In the lab, Sr2GaTaO6 (I4/m) shows a volume of 12.27 Å³/atom (298 K, diffraction). According to PBE0, strontium gallium tantalate (Sr2GaTaO6) (I4/m) has a volume of 12.2 A^3/atom.